Simulation summary

We ran MACE-MPA-0 (machine-learned potential) on a neutral Mo antisite on the S site (Mo(S)) (site 3 of 6) in TaMoS3Se in P3m1 (36-atom cell, from the pure elements) (remark: doubtful: it includes the strain energy of another functional's geometry) and found that its formation energy E_f is 3.40 eV.
We ran HISS on the (001) surface of ZrS2 in Fd-3m (10.3 Å film) and found that its ionization energy is 6.86 eV. Measurements on ZrS2 (P-3m1) find an ionisation energy of 6.9 eV (single crystal, (001) face, photoemission threshold).
When the (111) facet of titanium indium nitride Ti6In2N in Fm-3m (9.5 Å film) is calculated with r2SCAN, the D(E) averaged from about 0.2 eV below to about 0.2 eV above E_F is 1.193 states/eV per atom.
When a neutral Ni vacancy (site 1 of 3) in Ca2Ni4CuGe3 in P-4m2 (30-atom cell, from the pure elements) is calculated with HSE06 (remark: doubtful: it includes the strain energy of another functional's geometry), the formation energy E_f is 0.83 eV.
We ran r2SCAN on the (110) facet of Fe-Rh-Ga compound FeRh5Ga4 in P4/mmm (4.2 Å film) (remark: doubtful) and found that its spin polarization near E_F is -30.32 %.
We ran TM on Bi substituting for Mn (Bi(Mn)) in L10 MnAl (1 in 16) and found that its D(E) averaged from about 0.4 eV below to about 0.4 eV above E_F is 0.551 states/eV per atom, its spin polarization near E_F is -31.17 %, its total magnetic moment per cell is 37.26 μ_B and its maximum local spin moment is 2.750 μ_B.
When a neutral Rh vacancy (site 1 of 4) in Sc2TaRh9 in P4/mmm (48-atom cell) is calculated with r2SCAN, the average displacement of first-nearest-neighbor atoms away from the defect site is -0.046 Å and the maximum host-atom displacement Δr_max is 0.061 Å.
When the (100) facet of Si2CSn in Fmm2 (9.2 Å film) is calculated with PBEsol, the ionization energy is 4.87 eV.
We ran PBEsol on the (11-20) surface of Pt2NiCu5 in R3m (6.6 Å film) (remark: doubtful) and found that its spin polarization near E_F is -29.98 %.
We ran PBEsol on the (100) surface of Y2Sc2CSb2 in I4/mmm (4.4 Å film) and found that its surface energy γ is 1.24 J m-2.
When the (100) facet of Pt-Ag compound Pt6Ag5 in C2/m (22.1 Å film) is calculated with r2SCAN, the D(E) averaged from about 0.2 eV below to about 0.2 eV above E_F is 0.680 states/eV per atom.
We ran HSE06 on Ba3Cu2O5 in Immm (remark: doubtful: it includes the strain energy of another functional's geometry) and found that its heat of formation is -1.78 eV atom⁻¹.
We ran HISS on the (110) facet of rubidium lithium aluminum hydride Rb2LiAlH6 in Fm-3m (5.6 Å film) and found that its ionization energy is 4.99 eV.
When the (11-20) facet of ruthenium iridium silicide RuIr2Si2 in P-3m1 (11.9 Å film) is calculated with HSE06, the theoretical E_gap is 0.00 eV.
We ran r2SCAN on the iron nickel boride Fe3Ni20B6 in Fm-3m and found that its D(E) averaged from about 0.4 eV below to about 0.4 eV above E_F is 0.667 states/eV per atom, its spin polarization near E_F is -33.58 % and its maximum local spin moment is 3.382 μ_B.
When the (10-10) facet of Pd-Au-Ga compound Pd3Au3Ga2 in P-62m (6.1 Å film) is calculated with HSE06 (remark: doubtful: the k-mesh, or the interpolation on it, may be too coarse), the vacuum work function is 4.83 eV.
We ran PBE0 on As substituting for Mg (As(Mg)) in Mg2SiO4 in I4_1/amd (1 in 8) and found that its theoretical HOMO-LUMO gap is 2.406 eV, its total magnetic moment per cell is 1 μ_B and its maximum local spin moment is 0.344 μ_B.
When SnGe4Te5 in Cm is calculated with rev-vdW-DF2 (remark: doubtful: it includes the strain energy of another functional's geometry), the heat of formation is -0.14 eV atom⁻¹.
We ran r2SCAN on Cs2PtIClBr2 in Pm (remark: doubtful) and found that its electron effective mass m* is 0.83 m0.
When a neutral Ir-on-Y antisite (next to 2 Fe, 10 Ga, 3 Ir and 2 Y) in Y2FeIrGa4 in Amm2 (32-atom cell) is calculated with PBEsol+DMFT (remark: not the ground state), the highest long-lived on-site d-electron moment in the paramagnetic (PM) phase is 1.727 μ_B and the largest instantaneous d-shell magnetic moment is 2.269 μ_B.
When the Mn-Rh-Ni-Ga compound MnRhNiGa in F-43m is calculated with HSE06 (remark: doubtful: it includes the strain energy of another functional's geometry), the heat of formation is -0.67 eV atom⁻¹.
We ran r2SCAN+D3(BJ)+SOC on the (110) facet of V-Mo-Au compound V2MoAu in P4/mmm (4.4 Å film) and found that its vacuum work function is 4.58 eV.
When the scandium aluminum nitride Sc3AlN4 in P-43m is calculated with HSE06, the volume per atom is 13.3 A^3/atom.
We ran mBEEF on Cd substituting for Ga (Cd(Ga)) in CuGaSiSe4 in I-4 (1 in 5) (remark: doubtful: it includes the strain energy of another functional's geometry) and found that its substitutional energy is 0.86 eV.